First-principles data

| formula | space group | measured | theory | remark | volume [Å³ per atom] |
|---|---|---|---|---|---|
| 1T-tantalum disulphide | - | TaS2 (Fmm2): volume 35.06 Å³/atom (diffraction) | PBE+D3(BJ) | - | 18.5 |
| Mg$_{3}$ZnGe$_{4}$Te$_{12}$ | Pm, #6 | - | PBEsol | - | 28.8 |
| ZrNbO4 | P-4m2 | - | MACE-MPA-0 (machine-learned potential) | - | 11.3 |
| monoclinic aluminum orthoniobate | C2/m, #12 | - | MACE-MPA-0 (machine-learned potential) | - | 12.3 |
| CuAu-I ordered InGaAs2 | P-4m2 | - | SevenNet-0 (machine-learned potential) | - | 26.7 |
| calcium molybdenum oxide | I4$_{1}$/a, #88 | volume 12.98 Å³/atom (diffraction) | PET-OMAD-S (machine-learned potential) | - | 12.8 |
| Sn$_{14}$GeC | F$\bar{4}$3m, #216 | - | GFN1-xTB (tight binding) | - | 29.7 |
| Co3NiCu | Imm2 | - | PET-OMat-S (machine-learned potential) | - | 11.0 |
| Ir-Rh-Co compound IrRh$_{2}$Co$_{3}$ | P1, #1 | - | PET-OMat-S (machine-learned potential) | - | 12.7 |
| B1 lutetium(III) nitride | - | volume 13.53 Å³/atom (diffraction) | LDA | - | 12.7 |
| LaLi$_4$Rb | P6/mmm, no. 191 | - | PET-OMat-S (machine-learned potential) | - | 35.9 |
| Sc$_{2}$SbAsSe$_{4}$Te$_{2}$ | Pm, #6 | - | PET-OMAD-S+D3(BJ) (machine-learned potential) | - | 23.7 |
| cubic barium metastannate | - | volume 13.87 Å³/atom (diffraction) | optB88-vdW | doubtful | 14.5 |
| AlIn | P4/mmm | - | PBEsol | - | 21.1 |
| RbAlHf$_{2}$S$_{4}$O$_{2}$ | Cmmm, #65 | - | PBE | - | 20.9 |
| Al$_{2}$AsP | Pmc2$_{1}$, #26 | - | GFN1-xTB (tight binding) | - | 21.4 |